Calculated properties

| compound | symmetry | system | method | result | observed |
|---|---|---|---|---|---|
| HfGeTe | P4/nmm | - | r2SCAN+rVV10 | mass density 9.91 g/cm3; energy relative to competing phases 14 meV/atom; energy of cohesion 5.18 eV per atom; electronic DOS g(EF) 0.12 per eV per atom | density 9.88 g/cm³ (tetragonal, X-ray density) |
| C14 LuMg2 | - | - | r2SCAN | cell volume per atom 24.7 Å³/atom | - |
| trigonal Sc2O2Se | P-3m1, trigonal | start: r²SCAN | G0W0 from r2SCAN | lowest direct Eg^QP (G0W0 from r2SCAN) 3.45 eV; difference between the direct and fundamental band gaps (G0W0 from r2SCAN) 0.66 eV | - |
| tetragonal B2SeS2 | I41md, tetragonal | - | r2SCAN+rVV10 | mass density 3.48 g/cm3; energy relative to competing phases 29 meV/atom; energy of cohesion 4.63 eV per atom | - |
| orthorhombic RhTaO4 | Cmmm, orthorhombic | - | r2SCAN | mass density 8.63 g/cm3; energy of cohesion 6.27 eV per atom; electronic DOS g(EF) 0.04 per eV per atom | - |
| tetragonal Pd6P | I4/mmm, tetragonal | - | r2SCAN | cell volume per atom 14.9 Å³/atom | Pd6P (P21/c): volume 14.72 Å³/atom (diffraction) |
| hexagonal ScAs | P63/mmc, hexagonal | - | r2SCAN+rVV10 | ΔHf -1.37 eV per atom | ScAs (Fm-3m): formation enthalpy -268 kJ/mol (298 K) |
| Ba2SiTe4 | P21/m | - | r2SCAN+rVV10 | cell volume per atom 37.1 Å³/atom | - |
| hexagonal CuMoSe2F | P-6m2, hexagonal | - | r2SCAN | cell volume per atom 17.0 Å³/atom | - |
| monoclinic Cs2Ag2SnS4 | P2/c, monoclinic | - | r2SCAN | magnetization M 0.00 μB per atom | - |
| triclinic Zn3(PO4)2 | P-1, triclinic | - | PBEsol | mass density 4.44 g/cm3 | Zn3(PO4)2 (monoclinic): density 4 g/cm³ (288 K) |
| B2 TmMg(100) surface | - | - | r2SCAN | surface energy σ 1.08 J/m2 | - |